Computed values

Within DFT-r2SCAN, tetragonal HfMnAu4 (space group P4/mmm, #123) (at a pressure of 8 GPa) is found to have a change in volume of -4.664 %.
hexagonal Ba3GaN3 (space group P63/m, #176) was studied in DFT-PBEsol, where its lowest optical phonon at the zone centre (negative if imaginary) equals 66.77 cm⁻¹, its mean lattice thermal conductivity at 300 K equals 2.136 W/(m K), its lattice thermal conductivity across the c axis at 300 K equals 1.673 W/(m K), its lattice thermal conductivity along the c axis at 300 K equals 3.062 W/(m K) and its mean lattice thermal conductivity at 300 K with a single isotope of each element equals 2.140 W/(m K).
monoclinic Si3C2 (space group Cm, #8) was studied in PET-OMAD-S (machine-learned potential), where its lowest optical phonon at the zone centre (negative if imaginary) equals 152.0 cm⁻¹.
Within DFT-HSE06, hexagonal LiO (space group P63/mmc) (-0.8% biaxial strain in the (0001) plane) is found to have a calculated band gap of 4.23 eV. In the lab, unstrained LiO (P63/mmc) shows an optical gap of 3.0 eV (powder, 295 K, UV/Vis diffuse reflectance).